Simulation summary

crystal & symmetry & system & observed & theory & remark & result \\
\hline
Li3TlTiSe4 & Pnma & - & - & r²SCAN+rVV10 & - & V/N 25.7 Å³ per atom \\
Sr$_{15}$SnW$_{8}$O$_{40}$ & P1, triclinic & - & - & r²SCANh & - & formation enthalpy -2.87 eV per atom \\
CuAl2-type iron distannide & - & - & volume = 18.92 Å³/atom (295 K, diffraction) & r²SCAN & - & V/N 19.3 Å³ per atom \\
Ca$_{4}$NiO$_{6}$ & R$\bar{3}$c, rhombohedral & - & - & r²SCAN & - & theoretical density 3.96 g/cc; formation energy with respect to competing phases -9 meV/atom; cohesive energy (E$_{coh}$) 5.37 eV per atom \\
Fe$_{2}$MnGa & P2$_{1}$/m, monoclinic & - & - & r²SCAN & - & formation enthalpy -0.12 eV per atom \\
TaBe & Cmcm, orthorhombic & (041) surface plane & - & r²SCAN & - & surface energy 3.17 J m⁻² \\
PbGaF7 & P21/c & - & - & r²SCAN+rVV10 & - & theoretical density 6.17 g/cc; formation energy with respect to competing phases 29 meV/atom; cohesive energy (E$_{coh}$) 3.82 eV per atom \\
Mo$_{3}$GaSi$_{5}$ & C2, monoclinic & (20$\bar{1}$) surface plane & - & r²SCAN & - & surface energy 2.04 J m⁻² \\
Sc$_{2}$NiGe$_{6}$ & Cmce, orthorhombic & pH: 7 & - & a Pourbaix diagram (r²SCAN, with tabulated energies of ions and oxides) & - & aqueous decomposition free energy ΔG$_{pbx}$ at 1.23 V and pH 7 5.55 eV per atom; dissolved plus gaseous atom fraction on an O- and H-free basis (pH = 7, E = 1.23 V) 56 %; V(O-containing solid products)/V(parent) at pH 7, E = 1.23 V 0.7 \\
BaGaAlSe$_{4}$ & I222, orthorhombic & - & - & HSEsol & - & magnetization M 0.00 Bohr magnetons per atom \\
Ta5Al3C & P63/mcm & - & - & r²SCAN & - & V/N 15.4 Å³ per atom \\
RbHf$_{3}$N$_{4}$ & R$\bar{3}$m, rhombohedral & - & - & r²SCAN & - & rigidity modulus 100 GPa; elastic modulus 249 GPa \\
CePt$_{12}$ & I4/mmm, tetragonal & (110) surface plane & - & GGA-PBEsol & - & electron work function 5.74 eV \\
B2 cesium iodide & - & - & band gap = 6.2 eV, band gap = 6.2 eV & HSE & - & computed minimum direct energy gap 5.05 eV; computed energy gap including spin-orbit interaction 4.69 eV \\
Sc$_{5}$Ti$_{2}$Al$_{13}$ & P4/mmm, tetragonal & - & - & r²SCAN & - & B$_{0}$ 92 GPa \\
TiPd$_{12}$ & Im$\bar{3}$, cubic & (111) surface plane & - & r²SCAN & - & surface energy 1.62 J m⁻² \\
Ti$_{4}$AlSn$_{2}$N$_{2}$ & P$\bar{6}$m2, hexagonal & - & - & r²SCAN & - & formation enthalpy -1.02 eV per atom \\
K$_{2}$MgAu$_{9}$ & Pmna, orthorhombic & - & - & r²SCAN & - & B$_{0}$ 82 GPa \\
Ag$_{3}$Si$_{4}$H$_{4}$I$_{3}$ & P$\bar{1}$, triclinic & - & - & r²SCAN & - & theoretical density 3.71 g/cc; formation energy with respect to competing phases 26 meV/atom; cohesive energy (E$_{coh}$) 2.99 eV per atom \\
K$_{2}$MgGeS$_{4}$ & Fddd, orthorhombic & - & - & r²SCAN+rVV10 & - & V/N 26.5 Å³ per atom \\
Co2ZrGe & Fm-3m & elements: metals & - & r²SCAN & - & E$_{form}$ of the lowest-energy stoichiometric antisite pair 3.00 eV \\
Ca$_{2}$HgO$_{2}$(O$_{2}$) & C2/m, monoclinic & - & - & r²SCAN & - & magnetization M 0.00 Bohr magnetons per atom \\
KMgBi & Pnma, orthorhombic & - & KMgBi (P4/nmm): band gap = 0.02 eV (single crystal, 5.2 K, scanning tunnelling spectroscopy) & HSE & - & computed minimum direct energy gap 0.69 eV; computed energy gap including spin-orbit interaction 0.09 eV \\
CrTi$_{2}$N$_{3}$ & P4/nmm, tetragonal & - & - & r²SCAN & - & theoretical density 5.65 g/cc; formation energy with respect to competing phases 19 meV/atom; cohesive energy (E$_{coh}$) 6.10 eV per atom; DOS at E$_{F}$ 0.35 per eV per atom \\
neodymium gallate & R$\bar{3}$c, rhombohedral & - & NdGaO3 (Pnma): smallest direct gap = 6.29 eV (generalized ellipsometry), band gap = 3.8 eV (single crystal) & HSE & 4f levels left out & computed minimum direct energy gap 5.78 eV; computed energy gap including spin-orbit interaction 5.71 eV \\
CaAg$_{2}$ZrO$_{4}$ & P2/c, monoclinic & - & - & r²SCAN & - & formation enthalpy -2.30 eV per atom \\
CaGd$_{2}$Mg$_{2}$Si$_{3}$O$_{12}$ & I4$_{1}$/acd, tetragonal & - & - & r²SCAN & - & computed bandgap 4.37 eV \\
SrZrO3 & Pnma & - & - & DD-RSH-CAM with spin-orbit coupling & - & computed bandgap 6.59 eV \\
Mo$_6$Sc$_2$CuBiO$_{24}$ & P2$_1$ & - & - & r²SCAN & the magnetic order is undecided & magnetization M 0.06 Bohr magnetons per atom \\
BiPt$_{2}$P$_{7}$F$_{24}$ & R3m, rhombohedral & (10$\bar{1}$0) surface plane & - & r²SCAN+rVV10 & - & surface energy 0.11 J m⁻² \\
SrNb$_{2}$Se$_{4}$ & Cmm2, orthorhombic & (010) surface plane & - & r²SCAN+rVV10 & - & electron work function 2.16 eV \\
KYS$_{2}$ & R$\bar{3}$m, rhombohedral & - & - & r²SCAN+rVV10 & - & theoretical density 3.13 g/cc; formation energy with respect to competing phases -213 meV/atom; cohesive energy (E$_{coh}$) 5.06 eV per atom \\